compound & symmetry & system & functional & result & observed \\
\hline
CuAu-ordered GaAlN2 & P-4m2 & - & PBEsol & lattice parameter a 3.142 Å; c 4.423 Å; ρ_calc 4.744 g/cm3; average nearest-neighbour interatomic distance 1.908 Å; shortest center-to-vertex distance in the N coordination polyhedron 1.895 Å; longest N bond length in the first coordination shell 1.948 Å & - \\
WReS4 & P-6m2, #187 & at p = 4.5 GPa & rev-vdW-DF2 & lattice parameter a 3.117 Å; c 11.77 Å; ρ_calc 8.356 g/cm3; average nearest-neighbour interatomic distance 2.401 Å; shortest center-to-vertex distance in the Re coordination polyhedron 2.400 Å; longest Re bond length in the first coordination shell 2.400 Å & - \\
Cs2AgInCl6 double perovskite & - & - & PBEsol & lattice parameter a 10.38 Å; ρ_calc 4.163 g/cm3; average nearest-neighbour interatomic distance 2.772 Å; shortest center-to-vertex distance in the Ag coordination polyhedron 2.658 Å; longest Ag bond length in the first coordination shell 2.658 Å & a = 10.469 Å (213 K, diffraction) \\
Li5V8O16 & P-1, #2 & - & PBE+U & lattice parameter a 5.968 Å; lattice parameter b 6.764 Å; c 7.936 Å & - \\
ordered ScIn0.5Ga0.5O3 & P-3m1, #164 & +1% (0001) biaxial strain & PBEsol & lattice parameter a 3.401 Å; c 12.32 Å; ρ_calc 4.982 g/cm3; average nearest-neighbour interatomic distance 2.070 Å; shortest center-to-vertex distance in the Ga coordination polyhedron 2.154 Å; longest Ga bond length in the first coordination shell 2.154 Å & - \\
ordered Zr0.25Ti0.75GeSi & C2, #5 & under uniaxial strain of +0.5% in the [001] direction & r2SCAN & lattice parameter a 8.533 Å; lattice parameter b 4.987 Å; c 8.801 Å; ρ_calc 5.654 g/cm3; average nearest-neighbour interatomic distance 2.589 Å; shortest center-to-vertex distance in the Ti coordination polyhedron 2.597 Å & - \\
WSn2 & P6222 & - & r2SCAN & lattice parameter a 5.199 Å; c 7.483 Å; ρ_calc 11.98 g/cm3; average nearest-neighbour interatomic distance 2.906 Å & - \\
HfTaMoC3 & P3m1, #156 & - & r2SCAN & lattice parameter a 3.180 Å; c 7.716 Å; ρ_calc 12.08 g/cm3; average nearest-neighbour interatomic distance 2.226 Å & - \\
NbGa3 & I4/mmm & at 15 GPa & PBEsol & lattice parameter a 3.669 Å; c 8.397 Å; ρ_calc 8.876 g/cm3; average nearest-neighbour interatomic distance 2.594 Å; shortest center-to-vertex distance in the Ga coordination polyhedron 2.594 Å; longest Ga bond length in the first coordination shell 2.788 Å & NbGa3 (D022, I4/mmm) at ambient pressure: a = 3.78, c = 8.71 Å \\
Mn3AlC & Pm-3m, #221 & - & PBEsol & lattice parameter a 3.759 Å; ρ_calc 6.370 g/cm3; average nearest-neighbour interatomic distance 2.035 Å & a = 3.869 Å (powder, X-ray diffraction) \\
SnSi2 & P3m1, #156 & - & r2SCAN & lattice parameter a 4.073 Å; c 20.48 Å; ρ_calc 3.948 g/cm3; average nearest-neighbour interatomic distance 2.467 Å & - \\
Fe3PtNi3 & R3m, #160 & -1.2% (0001) biaxial strain & PBE & lattice parameter a 2.573 Å; c 44.15 Å; ρ_calc 10.60 g/cm3; average nearest-neighbour interatomic distance 2.501 Å; shortest center-to-vertex distance in the Ni coordination polyhedron 2.480 Å; longest Ni bond length in the first coordination shell 2.722 Å & - \\